PtNiSr2O6 in Cm, no. 8; r2SCAN+U; d(log moment)/d(log volume) 0.38; bulk modulus under hydrostatic loading 145 GPa
Pt6CrV in P4/mmm, no. 123; DFT-r2SCAN; d(log moment)/d(log volume) 1.21; bulk modulus under hydrostatic loading 247 GPa
Y4MgRh3O12 in P-1; DFT-r2SCAN; d(log moment)/d(log volume) 0.13; bulk modulus under hydrostatic loading 190 GPa
Co2NiPt3 in Cmmm; DFT-r2SCAN; d(log moment)/d(log volume) 0.42; bulk modulus under hydrostatic loading 227 GPa
Nb3Te4Se2 in P3m1, no. 156; r2SCAN+rVV10; d(log moment)/d(log volume) 1.44; bulk modulus under hydrostatic loading 28.6 GPa
AlMnPt2 in I4/mmm, no. 139; DFT-r2SCAN; d(log moment)/d(log volume) 0.37; bulk modulus under hydrostatic loading 190 GPa
SrCoO3 in R-3m; r2SCAN+U; d(log moment)/d(log volume) 0.61; bulk modulus under hydrostatic loading 153 GPa
Fe3La4C5 in C2/m, no. 12; DFT-r2SCAN; d(log moment)/d(log volume) 1.05; bulk modulus under hydrostatic loading 83.0 GPa
Cr3N2 in I4/mmm, no. 139; DFT-r2SCAN; d(log moment)/d(log volume) 1.00; bulk modulus under hydrostatic loading 186 GPa
Ga6V5Ta5 in Pm, no. 6; DFT-r2SCAN; d(log moment)/d(log volume) 9.66; bulk modulus under hydrostatic loading 176 GPa
Ca6SrBa12 in R-3, no. 148; DFT-r2SCAN; d(log moment)/d(log volume) -0.14; bulk modulus under hydrostatic loading 10.1 GPa
Co3Tm2Si5 in C2/c, no. 15; DFT-r2SCAN (remark: 4f moments left out); d(log moment)/d(log volume) 5.08; bulk modulus under hydrostatic loading 154 GPa
Cr6ZrGe6 in Amm2, no. 38; DFT-r2SCAN; d(log moment)/d(log volume) 2.24; bulk modulus under hydrostatic loading 85.4 GPa
Cr3YBa2O7 in Pmmm, no. 47; r2SCAN+U; d(log moment)/d(log volume) 0.26; bulk modulus under hydrostatic loading 139 GPa
HfZr2Fe2Pd2As4 in Pm; DFT-r2SCAN; d(log moment)/d(log volume) 1.20; bulk modulus under hydrostatic loading 122 GPa
VO2 in C2/m, no. 12; r2SCAN+U; d(log moment)/d(log volume) 0.47; bulk modulus under hydrostatic loading 155 GPa [experiment: VO2 (monoclinic M1, P21/c): bulk modulus = 194 GPa (single crystal, 300 K, single-crystal XRD equation of state)]